{"compound": "CrCl₃", "system": "2D sheet", "method": "revPBE", "valence band maximum below the vacuum level [eV]": 6.68}
{"compound": "Al₆As₂PSb₃ (010) surface", "space_group": "Cm", "system": "18.7 Å film", "method": "PW91", "valence band maximum below the vacuum level [eV]": 4.76}
{"compound": "HfSSe", "space_group": "P3m1", "system": "2D sheet, 1 layer", "method": "HSE06@PBE", "valence band maximum below the vacuum level [eV]": 6.20}
{"compound": "In5Sb4Bi", "space_group": "Imm2", "system": "(100) surface, 4.7 Å film", "method": "AM05", "valence band maximum below the vacuum level [eV]": 4.56}
{"compound": "LiAlF₄ (110) surface", "space_group": "P4̄3m", "system": "11.7 Å film", "method": "HSE06@PBE", "valence band maximum below the vacuum level [eV]": 11.57}
{"compound": "1T-SnSSe", "system": "2D sheet, 2 layers", "method": "PBE+D3(BJ)", "remark": "doubtful", "valence band maximum below the vacuum level [eV]": 6.36}
{"compound": "ordered Sn₀.₅Ge₀.₅ (101̄0) surface", "space_group": "P6₃mc", "system": "11.2 Å film, hydrogen-capped", "method": "DFT (r2SCAN)", "valence band maximum below the vacuum level [eV]": 4.51}
{"compound": "ZrNCl", "space_group": "R3̄m", "system": "2D sheet, 1 layer", "method": "DFT (PBEsol)", "valence band maximum below the vacuum level [eV]": 6.70}
{"compound": "SiO₂", "system": "slab cut parallel to the (101̄0) plane, about 7 Å thick, with S for the outermost O", "method": "revPBE", "valence band maximum below the vacuum level [eV]": 6.36}
{"compound": "PbF2", "space_group": "Fm-3m", "system": "(111) surface, 6.9 Å film", "method": "DFT (LDA)", "valence band maximum below the vacuum level [eV]": 7.00}
{"compound": "orthorhombic MgSiN₂ (100) surface", "system": "5.3 Å film", "method": "DFT (PBE)", "valence band maximum below the vacuum level [eV]": 4.68}
{"compound": "Si₃H", "system": "2D sheet, with Br for the outermost H", "method": "DFT (LDA)", "valence band maximum below the vacuum level [eV]": 5.49}
{"compound": "ZrMo₂O₈", "system": "2D sheet", "method": "HSE06@PBE", "valence band maximum below the vacuum level [eV]": 9.97}
{"compound": "diamond cubic Si (001) surface", "system": "4.1 Å film, hydrogen-capped", "method": "DFT (PBE)", "valence band maximum below the vacuum level [eV]": 5.67}
{"compound": "θ-Al₂O₃ (100) surface", "space_group": "C2/m", "system": "17.4 Å film", "method": "MS2", "valence band maximum below the vacuum level [eV]": 7.00}
{"compound": "ordered Al₀.₅Ga₀.₅P₀.₅As₀.₅ (010) surface", "space_group": "Pmc2₁", "system": "6.8 Å film", "method": "HSE06@PBE", "valence band maximum below the vacuum level [eV]": 5.56}
{"compound": "Cd₃SSeTe (112̄0) surface", "space_group": "P3m1", "system": "6.5 Å film", "method": "DFT (PBEsol)", "valence band maximum below the vacuum level [eV]": 5.55}
{"compound": "BiSbTe₃", "system": "Bi_Sb⁰ defect in a sheet, 20-atom cell", "method": "DFT (PBEsol)", "valence band maximum below the vacuum level [eV]": 5.19}
{"compound": "GaSe", "space_group": "P6̄m2", "system": "2D sheet, 4 layers", "method": "revPBE+D3(BJ)", "valence band maximum below the vacuum level [eV]": 5.10, "experiment": "GaSe (P-6m2): ionisation energy 5.4 eV (ultraviolet photoemission in ultrahigh vacuum)"}
{"compound": "Ti2N2ClBr", "space_group": "Pmm2", "system": "sheet, 3 layers", "method": "DFT (LDA)", "remark": "doubtful", "valence band maximum below the vacuum level [eV]": 5.69}
{"compound": "ordered W₀.₅Mo₀.₅Se₁.₅Te₀.₅", "space_group": "C2/m", "system": "2D sheet, 2 layers", "method": "vdW-DF2", "valence band maximum below the vacuum level [eV]": 4.67}
{"compound": "ordered Sb₂Se₁.₅Te₁.₅", "space_group": "Cm", "system": "2D sheet, 2 layers", "method": "PBE+D3(BJ)", "remark": "doubtful", "valence band maximum below the vacuum level [eV]": 5.16}
{"compound": "cubic ZnSe (110) surface", "system": "4.1 Å film", "method": "hybrid DFT (HSE06)", "valence band maximum below the vacuum level [eV]": 6.47, "experiment": "ionisation energy 6.82 eV ((110) face, photothreshold)"}
{"compound": "LiOH", "space_group": "P4/nmm", "system": "sheet, 4 layers", "method": "HSE06+D4", "valence band maximum below the vacuum level [eV]": 6.05}
{"compound": "Sr2ZrTiO6", "space_group": "I4/m", "system": "(100) surface, 11.4 Å film", "method": "DFT (PBE)", "valence band maximum below the vacuum level [eV]": 6.03}
{"compound": "ordered Mg₀.₅Hg₀.₅Se₀.₅Te₀.₅ (112̄0) surface", "space_group": "P3m1", "system": "6.7 Å film", "method": "revTPSS", "valence band maximum below the vacuum level [eV]": 5.71}
{"compound": "Si₄H", "system": "2D sheet, with Cl for the outermost H", "method": "DFT (r2SCAN)", "valence band maximum below the vacuum level [eV]": 5.89}
{"compound": "3R-MoSSe", "space_group": "R3m", "system": "sheet, 3 layers", "method": "DFT (LDA)", "remark": "doubtful", "valence band maximum below the vacuum level [eV]": 4.47}
{"compound": "ordered PbS₀.₇₅Se₀.₂₅ (101̄0) surface", "space_group": "R3̄m", "system": "3.6 Å film", "method": "DFT (PBEsol)", "valence band maximum below the vacuum level [eV]": 4.50}
{"compound": "TiSn₂S₆", "space_group": "C2/m", "system": "2D sheet, 2 layers", "method": "DFT (PBEsol)", "valence band maximum below the vacuum level [eV]": 6.37}
{"compound": "B3 BeTe (110) surface", "system": "5.9 Å film", "method": "DFT (PBE)", "valence band maximum below the vacuum level [eV]": 5.40}
{"compound": "GaAl₂As₃ (112̄0) surface", "space_group": "P3m1", "system": "10.1 Å film", "method": "PBE0@PBE", "valence band maximum below the vacuum level [eV]": 5.97}